formula & space group & system & theory & theoretical E$_{g}$ [eV] & experiment \\
\hline
monoclinic K$_{2}$TiBr$_{4}$I$_{2}$ & C2/m & under an applied pressure of 6 GPa & HSE06 hybrid DFT & 2.00 & - \\
orthorhombic CoAl$_{2}$SO$_{8}$ & Cmmm & +1.6% (001) biaxial strain & HSE06 hybrid DFT & 1.77 & - \\
rhombohedral Ga$_{4}$SSe$_{3}$Te$_{2}$ & R3m & - & vdW-DF-cx & 0.00 & - \\
orthorhombic Sn$_{2}$Ge$_{3}$Se$_{2}$Te$_{3}$ & Imm2 & under uniaxial strain of +3% in the [001] direction, other dimensions fixed & HSE06 hybrid DFT & 0.29 & - \\
hexagonal ZrAu$_{2}$Al & P6$_{3}$/mmc & -0.8% (0001) biaxial strain & HSE06 hybrid DFT & 0.00 & - \\
monoclinic P$_{3}$AsS$_{6}$ & P2$_{1}$/m & - & HSE06+D3(BJ) & 0.82 & - \\
Ta6PtAl2 & P-62m & - & LDA+SOC & 0.00 & - \\
orthorhombic CaNi$_{2}$Pd$_{2}$Al$_{6}$ & Amm2 & at the lattice parameters of CaNi$_{2}$Pd$_{2}$Ga$_{6}$ & HISS & 0.00 & - \\
sulvanite-type copper tantalum sulfide & P-43m & - & DD-r²SCANH & 3.13 & band gap = 2.75 eV (powder, optical measurement) \\
Hf4TiC5 & R-3m & on the lattice of Ta4TiC5 & HSE06 hybrid DFT & 0.00 & - \\
Ta6PdGa & Pm-3 & - & r2SCAN meta-GGA & 0.00 & - \\
orthorhombic CuCd$_{2}$GaS$_{4}$ & Pmn2$_{1}$ & at the lattice parameters of CuCd$_{2}$GaSe$_{4}$ & HSE06 hybrid DFT & 1.54 & - \\
CdSc2SnO6 & R3 & - & r2SCAN meta-GGA & 3.27 & - \\
tetragonal SnSi$_{5}$C$_{6}$ & P-4m2 & - & SCAN & 1.43 & - \\
AgCd2InS4 & I-42m & - & revM06 & 3.15 & - \\
Hf5C4Se & R-3m & - & HISS & 0.00 & - \\
tetragonal MgIrLi$_{2}$ & I4/mmm & - & HSE03 & 0.00 & - \\
SC16 GaAs & Pa-3 & - & r²SCAN+D3(BJ) & 0.00 & GaAs (zincblende, F-43m): band gap = 1.42 eV (300 K, spectroscopic ellipsometry) \\
triclinic HfSnSe$_{4}$ & P-1 & P-1-ordered, unlike-pair fraction 58% & HSE06+D3(BJ) & 0.92 & - \\
trigonal HfTi$_{2}$S$_{2}$Se$_{4}$ & P3m1 & at the lattice parameters of HfZr$_{2}$S$_{2}$Se$_{4}$ & HSE06+D3(BJ) & 0.88 & - \\
Ti8Ni3Ag & P4/mmm & - & HSE12s & 0.00 & - \\
tetragonal BaGe$_{2}$As$_{2}$ & P4$_{2}$mc & +1.5% shear, axes [001] and [100] & HSE06 hybrid DFT & 0.73 & - \\
rhombohedral W$_{3}$Co$_{3}$Al$_{2}$ & R32 & - & HSE06 hybrid DFT & 0.00 & - \\
Na2HfCl4Br2 & C2/m & - & HSE06 hybrid DFT & 5.11 & - \\